Simulation summary

Q: What does r2SCAN+D3(BJ) give for Sn₃TiS₄Se₄ (P-3m1) (remark: doubtful)?
A: The length of lattice vector c is 24.09 Å.

Q: What does GGA-PBE give for Ag₂CdSn (P3m1) (-1.5% biaxial strain in the (10-10) plane)?
A: The length of lattice vector c is 9.628 Å, the ρ is 8.658 g/cm^3, the ⟨dNN⟩ is 2.932 Å, the minimum first-shell coordination distance d_min of Sn is 3.053 Å, the maximum first-shell Sn–neighbour separation r_max is 3.296 Å and the lattice strain Δd/d0 of the (10-10) planes is 2.420 %.

Q: What does GGA-PBE give for titanium orthosilicate (TiSiO₄) (P-6m2) (+1% uniaxial strain along [11-20])?
A: The length of lattice vector c is 9.117 Å, the ρ is 1.849 g/cm^3, the ⟨dNN⟩ is 1.674 Å, the minimum first-shell coordination distance d_min of O is 1.619 Å, the maximum first-shell O–neighbour separation r_max is 1.815 Å and the average strain perpendicular to the loading direction is -0.390 %.

Q: What does GGA-PBEsol give for SnGeTe₂ (R-3m) (+1% biaxial strain in the (11-20) plane)?
A: The length of lattice vector c is 21.40 Å, the ρ is 6.449 g/cm^3, the ⟨dNN⟩ is 3.019 Å, the minimum first-shell coordination distance d_min of Ge is 2.980 Å, the maximum first-shell Ge–neighbour separation r_max is 3.004 Å and the lattice strain Δd/d0 of the (11-20) planes is -0.564 %.

Task: estimate the PBE+D3(BJ) result for CuSnO₂ (P4mm) (-3.6% biaxial strain in the (001) plane) (remark: doubtful).
Answer: length of lattice vector c 4.460 Å, ρ 5.851 g/cm^3 and lattice strain Δd/d0 of the (001) planes 5.162 %

Q: What does GGA-PBEsol give for Sr₂TiMoO₆ (I4/m) (+2% biaxial strain in the (110) plane)?
A: The length of lattice vector c is 8.000 Å, the ρ is 5.557 g/cm^3, the ⟨dNN⟩ is 2.118 Å, the minimum first-shell coordination distance d_min of Mo is 1.947 Å, the maximum first-shell Mo–neighbour separation r_max is 1.996 Å and the lattice strain Δd/d0 of the (110) planes is -1.068 %.

Q: What does r²SCAN give for TaZr₂N₃ (I4/mmm) (+4.5% uniaxial strain along [100])?
A: The length of lattice vector c is 13.50 Å, the ρ is 9.541 g/cm^3, the ⟨dNN⟩ is 2.224 Å, the minimum first-shell coordination distance d_min of Ta is 2.232 Å, the maximum first-shell Ta–neighbour separation r_max is 2.288 Å and the average strain perpendicular to the loading direction is -1.372 %.

Q: What does GGA-PBE give for InGaO₃ (R-3) (-4.5% uniaxial strain along [11-20])?
A: The length of lattice vector c is 14.47 Å, the ρ is 6.726 g/cm^3, the ⟨dNN⟩ is 1.991 Å, the minimum first-shell coordination distance d_min of In is 2.107 Å, the maximum first-shell In–neighbour separation r_max is 2.365 Å and the average strain perpendicular to the loading direction is 1.691 %.

Task: estimate the r²SCAN result for HfTi₂Nb₂N₅ (R3m) (-3% uniaxial strain along [11-20]).
Answer: length of lattice vector c 38.47 Å, ρ 8.553 g/cm^3, ⟨dNN⟩ 2.156 Å, minimum first-shell coordination distance d_min of N 2.104 Å, maximum first-shell N–neighbour separation r_max 2.233 Å and average strain perpendicular to the loading direction 0.874 %

Task: estimate the GGA-PBEsol result for LiAsCr₄O₈ (I-4m2) (-0.5% biaxial strain in the (001) plane).
Answer: length of lattice vector c 8.224 Å, ρ 4.784 g/cm^3, ⟨dNN⟩ 1.975 Å, minimum first-shell coordination distance d_min of Li 1.977 Å, maximum first-shell Li–neighbour separation r_max 1.977 Å and lattice strain Δd/d0 of the (001) planes 0.672 %

Q: What does GGA-PBEsol give for AgLi5AlSn (R3m) (remark: doubtful)?
A: The length of lattice vector c is 22.33 Å.

Q: What does GGA-PBEsol give for Pb2TiTaO6 (P4/mmm) (+1% uniaxial strain along [100])?
A: The length of lattice vector c is 7.966 Å, the ρ is 9.610 g/cm^3, the ⟨dNN⟩ is 2.134 Å, the minimum first-shell coordination distance d_min of Pb is 2.687 Å, the maximum first-shell Pb–neighbour separation r_max is 2.966 Å and the average strain perpendicular to the loading direction is -0.246 %.

Task: estimate the GGA-PBEsol result for AgAu₂N (P4/mmm).
Answer: length of lattice vector c 4.331 Å, ρ 11.29 g/cm^3, ⟨dNN⟩ 2.111 Å and maximum first-shell N–neighbour separation r_max 2.166 Å

Q: What does GGA-PBEsol give for Pb2ZrNbO6 (P4/mmm) (-2.4% uniaxial strain along [100])?
A: The length of lattice vector c is 4.100 Å, the ρ is 8.454 g/cm^3, the ⟨dNN⟩ is 2.175 Å, the minimum first-shell coordination distance d_min of Pb is 2.823 Å, the maximum first-shell Pb–neighbour separation r_max is 2.946 Å and the average strain perpendicular to the loading direction is 0.998 %.

Task: estimate the PBE+D3(BJ) result for SiSe2 (Ibam) (-1.2% uniaxial strain along [001]).
Answer: length of lattice vector c 5.770 Å, ρ 3.872 g/cm^3, ⟨dNN⟩ 2.295 Å, minimum first-shell coordination distance d_min of Se 2.295 Å, maximum first-shell Se–neighbour separation r_max 2.295 Å and average strain perpendicular to the loading direction 0.155 %
As measured, SiSe2 (Ibam) has c = 5.81 Å (quoted from Pearson's Handbook, on the paper's own axes). As measured, unstrained SiSe2 (Ibam) has a density of 3.65 g/cm³.

Task: estimate the GGA-PBE result for Cs₄GaNbBr₁₂ (R-3m) (+1% uniaxial strain along [1-100]) (remark: doubtful).
Answer: length of lattice vector c 38.93 Å

Q: What does r²SCAN give for scandium tantalate (ScTaO₄) (I-4m2) (+3% uniaxial strain along [100])?
A: The length of lattice vector c is 10.12 Å, the ρ is 5.986 g/cm^3, the ⟨dNN⟩ is 1.994 Å, the minimum first-shell coordination distance d_min of Ta is 1.951 Å, the maximum first-shell Ta–neighbour separation r_max is 2.046 Å and the average strain perpendicular to the loading direction is -0.882 %.

Task: estimate the GGA-PBEsol result for VMoZn₆ (P4/mmm) (+1.6% biaxial strain in the (100) plane).
Answer: length of lattice vector c 7.692 Å, ρ 8.179 g/cm^3, ⟨dNN⟩ 2.654 Å, minimum first-shell coordination distance d_min of V 2.648 Å, maximum first-shell V–neighbour separation r_max 2.692 Å and lattice strain Δd/d0 of the (100) planes -1.485 %

Q: What does GGA-PBE give for Pt₃NiAl₄ (R3) (-1.5% uniaxial strain along [11-20])?
A: The length of lattice vector c is 8.444 Å, the ρ is 10.96 g/cm^3, the ⟨dNN⟩ is 2.531 Å, the minimum first-shell coordination distance d_min of Pt is 2.514 Å, the maximum first-shell Pt–neighbour separation r_max is 3.054 Å and the average strain perpendicular to the loading direction is 0.497 %.

Task: estimate the GGA-PBE result for Co₂CuAl₂ (R-3m) (-1.2% biaxial strain in the (0001) plane) (remark: doubtful).
Answer: length of lattice vector c 30.89 Å, minimum first-shell coordination distance d_min of Co 2.460 Å and lattice strain Δd/d0 of the (0001) planes 0.799 %

Q: What does GGA-PBEsol give for Hf₄Sn₂SiGeO₁₆ (P-4m2) (-1% uniaxial strain along [100]) (remark: doubtful: the cells may differ in a second way, such as a distortion that only some of them made, so their differences needn't come from the stated change)?
A: The length of lattice vector c is 6.486 Å, the ρ is 7.494 g/cm^3, the ⟨dNN⟩ is 1.861 Å, the minimum first-shell coordination distance d_min of Si is 1.621 Å, the maximum first-shell Si–neighbour separation r_max is 1.671 Å and the average strain perpendicular to the loading direction is 0.397 %.

Task: estimate the GGA-PBE result for Ge₃Sn (P-4m2) (-2% biaxial strain in the (100) plane).
Answer: length of lattice vector c 5.883 Å, ρ 5.351 g/cm^3, ⟨dNN⟩ 2.536 Å, minimum first-shell coordination distance d_min of Ge 2.498 Å, maximum first-shell Ge–neighbour separation r_max 2.639 Å and lattice strain Δd/d0 of the (100) planes 1.198 %

Task: estimate the GGA-PBEsol result for lutetium tantalate (LuTaO₄) (P-4m2) (at 12 GPa) (remark: doubtful).
Answer: length of lattice vector c 5.095 Å, ⟨dNN⟩ 2.061 Å and maximum first-shell O–neighbour separation r_max 2.484 Å

Q: What does GGA-PBEsol give for Au₅Sb (R32) (remark: doubtful)?
A: The length of lattice vector c is 14.02 Å and the ⟨dNN⟩ is 2.881 Å.